First-principles data

At the PBE+D3(BJ) level, AgH4BiO4 [P2/m] (remark: doubtful) shows a direction-averaged hole mass m_h (harmonic mean) of 1.579 m0. According to PBE+rVV10L, tantala [Cmmm] (under biaxial strain of +0.5% in the (100) plane) has a direction-averaged hole mass m_h (harmonic mean) of 2.184 m0. According to DFT-r2SCAN, GaAlO3 [R-3c] has a direction-averaged hole mass m_h (harmonic mean) of 0.856 m0. According to DFT (LDA), Tl3AsS3 [R3m] (+1% biaxial strain in the (11-20) plane) has a direction-averaged hole mass m_h (harmonic mean) of 0.370 m0. At the DFT-r2SCAN level, hafnium orthosilicate [C2] (remark: doubtful) shows a direction-averaged hole mass m_h (harmonic mean) of 2.144 m0. At the DFT-r2SCAN level, CsRbClI [P4mm] (remark: doubtful) shows a direction-averaged hole mass m_h (harmonic mean) of 1.305 m0. At the PBE+D3(BJ) level, BeBrCl [Ima2] (uniaxial strain ∥ [001]: +2%, transverse dimensions constant) (remark: doubtful) shows a direction-averaged hole mass m_h (harmonic mean) of 3.235 m0. According to DFT-PBEsol, LiMnO2 [Fddd] (-1.5% biaxial strain in the (001) plane) has a direction-averaged hole mass m_h (harmonic mean) of 2.047 m0, a largest single-site spin moment (m_max) of 3.411 μB, an elastic strain energy of 3.910 meV per atom and a mean in-plane stress σ_∥ (positive = tensile) of -4.520 GPa. Experiment gives LiMnO2 (Pmmn) an ordered moment of 3.69 μB (for Mn, at 11 K, by neutron diffraction, on a powder). According to LAK, tin tetrabromide [P2_1/c] (applied [010]–[001] shear of +2.25%) (remark: doubtful) has a direction-averaged hole mass m_h (harmonic mean) of 1.362 m0. At the rSCAN level, AlScO3 [P3m1] (remark: doubtful) shows a direction-averaged hole mass m_h (harmonic mean) of 1.584 m0. According to GLLB-SC, HfZr2TiO8 [Cm] (remark: doubtful) has a direction-averaged hole mass m_h (harmonic mean) of 4.667 m0. At the DFT-PBE level, Li3SbNi2O6 [C2/c] (remark: doubtful) shows a direction-averaged hole mass m_h (harmonic mean) of 8.617 m0. At the mBJ level, SnGe2Si3N8 [C2] (remark: doubtful) shows a direction-averaged hole mass m_h (harmonic mean) of 1.570 m0. According to DFT (LDA), CaLa2HfO6 [P21/c] has a direction-averaged hole mass m_h (harmonic mean) of 2.694 m0. According to LDA (VWN), BiSbSe2Te [R3m] (remark: doubtful: the gap is so narrow that the bands may be inverted) has a direction-averaged hole mass m_h (harmonic mean) of 0.119 m0. At the DFT-PBEsol level, In2GaAl3N6 [Cm] (under biaxial strain of -1.5% in the (001) plane) (remark: doubtful) shows a direction-averaged hole mass m_h (harmonic mean) of 1.315 m0.